First-principles data

Within PET-MAD-S 1.6 (machine-learned potential), silver tetraiodomercurate(II) in P4̄2m is found to have a volume of 38.2 Å^3/atom. As measured, it has a volume of 36.41 Å³/atom (diffraction). Ga3AlN3Sb in Amm2 was studied in MACE-MPA-0 (machine-learned potential) (remark: without LO-TO splitting), where its top zone-centre optical mode equals 424 cm⁻¹. ordered CrSe₁.₅S₀.₅ in Cm was studied in DFT (LDA), where its net spin moment equals 0.00 μ_B/atom. Within Stillinger-Weber (force field), Hg₃Cd₃Se₅Te in P3m1 (biaxially strained by -1.5% in the (101̄0) plane) is found to have a volume of 28.3 Å^3/atom. Ba₃OSe₂ in P3̄m1 was studied in DFT-PBEsol, where its θD from the mean sound velocity equals 200.9 K. Within rVV10, Hf2SnSe4Te2 in P3m1 is found to have a K0 of 31 GPa. HfTiCAs in P6₃mc was studied in DFT-HSE06, where its volume equals 14.4 Å^3/atom. Within SevenNet-0 (machine-learned potential), magnesium selenide in P4₂/mnm is found to have a volume of 28.1 Å^3/atom. Within DFT-r2SCAN, Ca₄TeSF₄ in C2/m is found to have a formation energy from the elements of -3.32 eV per atom. Within DFT-r2SCAN, Pd₅Ta in Cmmm (biaxially strained by +1.6% in the (010) plane) is found to have a volume of 15.4 Å^3/atom. Within DFT-r2SCAN, ordered Cs₀.₅Rb₀.₅Li₂As₀.₅P₀.₅ in Pmm2 (remark: doubtful) is found to have a hole effective mass (harmonic mean over directions) of 0.506 m₀. MgSr₂Se₃ in Immm was studied in PET-MAD-S 1.6 (machine-learned potential), where its softest optical mode frequency at q = 0 (negative if unstable) equals -102.4 cm⁻¹. Within DFT-HSE06, Ga₂Al₃InN₆ in Cm is found to have a calculated E_gap of 3.75 eV. Within DFT-r2SCAN, ZrNa₂Br₆ in Fm3̄m is found to have a volume of 32.3 Å^3/atom. TiMo2TaSi4 in Pmm2 (-3% uniaxial strain along [010]) was studied in DFT-PBEsol, where its electronic DOS in a window of about ±0.2 eV centered on the Fermi energy equals 0.510 states/eV per atom, its strain energy per atom equals 9.471 meV/atom and its σ (uniaxial, tension positive) equals -5.634 GPa. NbZrHfN₃ in P6₃mc was studied in DFT-PBEsol, where its electronic DOS in a window of about ±0.4 eV centered on the Fermi energy equals 0.245 states/eV per atom, its G_Hill equals 168.6 GPa, its E_VRH equals 424.0 GPa, its C11 equals 539.7 GPa, its C12 equals 159.3 GPa and its C13 equals 165.1 GPa. YTeF in R3̄m was studied in DFT-r2SCAN, where its calculated smallest valence-to-conduction band gap at the same k-point equals 1.350 eV. K4OCl2 in I4/mmm was studied in SevenNet-l3i5 (machine-learned potential), where its C44 equals 7.81 GPa, its VRH Poisson's ratio equals 0.272, its longitudinal acoustic velocity (polycrystalline average) equals 3.898 km s⁻¹, its polycrystalline transverse sound velocity equals 2.180 km s⁻¹ and its θD from the mean sound velocity equals 231.4 K. Within PET-OMat-S (machine-learned potential), Mg2Sc2Cu3Zn in P-4m2 (remark: without LO-TO splitting) is found to have a top zone-centre optical mode of 268 cm⁻¹. Within PET-OMat-S (machine-learned potential), Al₃AgTi₂ in Cmmm is found to have a volume of 16.3 Å^3/atom. HgMnCl₂ in C2/m was studied in DFT-HSE06, where its volume equals 31.1 Å^3/atom. Within SCAN+rVV10, delafossite YCuO2 in R-3m is found to have a formation energy from the elements of -2.69 eV per atom. Within PET-OMat-S (machine-learned potential), AuInS2 in P-4m2 is found to have a volume of 24.9 Å^3/atom. ZnCuIrBa in R3m was studied in PBEsol+U, where its electronic DOS in a window of about ±0.2 eV centered on the Fermi energy equals 0.489 states/eV per atom and its average Fermi velocity equals 4.530 10⁵ m/s.